DFT results

r2SCAN+rVV10 run on ordered GeTe0.8Se0.2 (space group I4/mmm, No. 139) finished: bulk modulus (K) = 57 GPa [measured: GeTe0.8Se0.2 (alloy, R3m): bulk modulus 45 GPa (synchrotron powder XRD in a diamond anvil cell)]
r2SCAN run on Sm(OH)2Cl (space group Pnma, No. 62) finished: shortest O–H bond length = 0.97 Å, shortest Sm–O bond length = 2.38 Å, shortest H–Cl bond length = 2.49 Å
r2SCAN+rVV10 run on indium chromium selenide (InCrSe3) (space group Pnma, No. 62), at 600 kelvin finished: lattice contribution to the thermal conductivity = 2.8 W/mK, kL (no isotope scattering) = 2.8 W/mK, κph with boundary scattering for 100 nm grains = 1.9 W/mK, lattice contribution to the thermal diffusivity = 1.8 mm²/s, CV/V = 1.57 MJ/(m³ K), heat-capacity-weighted anharmonic phonon linewidth as a percentage of frequency = 2.6
HSE06 with spin–orbit coupling run on BiAsSe3 (space group P21/m) finished: undoped Seebeck coefficient along the third-best conducting direction at 300 K = 19 uV/K, undoped Seebeck coefficient along the third-best conducting direction at 600 K = -105 uV/K, undoped Seebeck coefficient along the third-best conducting direction at 900 K = -91 uV/K
r2SCAN+U run on NiGeF6 (space group P-31c, No. 163), at 600 kelvin finished: median mean free path of heat carriers = 15 nm, κ-weighted median phonon speed = 2.8 km/s, median τph (heat carriers) = 4.8 ps
r2SCAN run on Sm2MgGe2 (space group P4/mbm) finished: F_vib(50 K) = 26 meV/atom, F_vib(100 K) = 22 meV/atom, F_vib(200 K) = 1 meV/atom, F_vib(298 K) = -32 meV/atom, F_vib(600 K) = -175 meV/atom, F_vib(1000 K) = -425 meV/atom
HSE06 with spin–orbit coupling run on CaHf(BO3)2 (space group R-3, No. 148), n-type carriers finished: thermopower at 300 K for a doping level of 1e+18 cm⁻³ = -649 uV/K, thermopower at 300 K for a doping level of 1e+19 cm⁻³ = -451 uV/K, thermopower at 300 K for a doping level of 1e+20 cm⁻³ = -257 uV/K, thermopower at 300 K for a doping level of 1e+21 cm⁻³ = -96 uV/K
r2SCAN+U run on VO(SeO3) (space group P2_1/c, No. 14) finished: square root of the a-axis mean-square displacement of O at 298 K = 0.124 Å, rms vibrational amplitude of O in the b direction at 298 K = 0.096 Å, rms vibrational amplitude of oxygen in the c direction at 298 K = 0.092 Å